DFT results

[HSE06] tetragonal Sr2Au [I4/mcm]: density of states within about 0.4 eV of the Fermi level = 0.636 states/eV per atom
[LAK] cubic TiW7 [Im-3m], neutral W vacancy (next to 8 W), 32-site supercell: density of states within about 0.4 eV of the Fermi level = 0.546 states/eV per atom
[GGA-PBEsol] TiTa2W5 [I4/mmm], Mn substituting for Ti, 1 in 4: density of states within about 0.4 eV of the Fermi level = 0.670 states/eV per atom
[LDA] beta-BiFeO3 (remark: not the ground state): density of states within about 0.4 eV of the Fermi level = 0.678 states/eV per atom, spin polarisation near the Fermi level = -57.73 %, largest spin moment on one atom = 2.552 μB; vs experimental value: BiFeO3 (R3c): ordered moment 3.9 μB (for Fe, give or take 0.2, including the spin that spreads onto neighbouring oxygen, at 5 K, by inelastic neutron scattering, on a single crystal)
[TPSS] C40 TaSi2 [P6_422]: density of states within about 0.4 eV of the Fermi level = 0.294 states/eV per atom
[HSE06] tetragonal ScRuPtSn [I-4m2]: density of states within about 0.4 eV of the Fermi level = 0.205 states/eV per atom
[HSE06] La3B4 [Immm]: density of states within about 0.4 eV of the Fermi level = 0.530 states/eV per atom
[OFR2] Mg2ZrPt9 [P4/mmm], neutral Mg vacancy, 24-atom cell: density of states within about 0.4 eV of the Fermi level = 0.788 states/eV per atom
[r2SCAN+D3(BJ)-ATM] rhombohedral Sr2PtPd3 [R-3m], neutral Pd vacancy, 24-site supercell: density of states within about 0.4 eV of the Fermi level = 0.395 states/eV per atom
[GGA-PBEsol] hexagonal Ba3FeN3 [P6_3/m]: density of states within about 0.4 eV of the Fermi level = 0.344 states/eV per atom, largest spin moment on one atom = 1.341 μB
[GGA-PBEsol] orthorhombic CrC [Cmcm]: density of states within about 0.4 eV of the Fermi level = 0.568 states/eV per atom
[BLYP] Mg4Sc5Au [P4/mmm]: density of states within about 0.4 eV of the Fermi level = 1.080 states/eV per atom
[LDA] trigonal Ti2TaRu6Al3 [P-3m1], neutral Ru vacancy (next to 4 Al and 4 Ti), 36-site supercell: density of states within about 0.4 eV of the Fermi level = 0.609 states/eV per atom
[GGA-PBEsol] orthorhombic TaNbWMo [Cmm2]: density of states within about 0.4 eV of the Fermi level = 0.684 states/eV per atom
[HSE06] tetragonal ordered RuGe0.125Si0.875 [P4/mmm]: density of states within about 0.4 eV of the Fermi level = 0.122 states/eV per atom
[GGA-PBEsol] orthorhombic AgCu9 [Pmmm]: density of states within about 0.4 eV of the Fermi level = 0.295 states/eV per atom